* Re₂P in Pnma: revPBE+D3 lattice constant a 5.518 Å, lattice constant b 2.908 Å, lattice constant c 9.955 Å [observed: a = 5.54, b = 2.939, c = 10.04 Å (diffraction, on the paper's own axes)]
* BiMnO₃ in C2/c: DFT (PBEsol) lattice constant a 9.486 Å, lattice constant b 5.501 Å, lattice constant c 9.628 Å, cell angle β 108.75 degrees [observed: a = 9.541, b = 5.613, c = 9.863 Å (polycrystal, 300 K, neutron powder diffraction, on the paper's own axes)]
* CsCl-type CsI: HSE06 hybrid DFT (remark: without LO-TO splitting) top optical phonon 48 cm⁻¹ [observed: highest zone-centre phonon = 63.7 cm⁻¹ (give or take 1.7)]
* rock-salt SrSe in Fm-3m: AM05 elastic constant C33 99.0 GPa, elastic constant C44 21.5 GPa, elastic constant C66 21.5 GPa
* red bronze KMo3O9 in C2/m: DFT (PBE) energy of formation -2.01 eV per atom
* Sr₂CuO₂Br₂ in I4/mmm: B3LYP (remark: it relaxed far from the starting structure) energy of formation -2.17 eV per atom
* fcc Rh: AM05 lattice constant a 3.773 Å [observed: a = 3.796 Å (fcc, 293 K)]
* CaCu5-type LaNi₅ in P6/mmm: DFT (PBE) spin moment of Ni 0.37 μB
* perovskite YTiO₃: revPBE isotropic shear modulus 74.0 GPa, isotropic Young's modulus 194 GPa, isotropic Poisson's ratio 0.312, elastic constant C11 293 GPa, elastic constant C12 131 GPa, elastic constant C13 140 GPa
* EuF2 in Fm-3m: DFT-LDA lattice constant a 5.659 Å [observed: a = 5.808 Å (fluorite type (C1))]
* crednerite CuMnO₂: optB86b-vdW, Reuss's bound, as under hydrostatic pressure bulk modulus 99 GPa [observed: bulk modulus = 116 GPa (monoclinic distorted delafossite, powder, synchrotron XRD in diamond anvil cell)]
* SbSeI in Pnma: HSEsol energy of formation -0.35 eV per atom [observed: formation enthalpy = -22.3 kcal/mol, or -0.322 eV/atom (vapour pressure measurement)]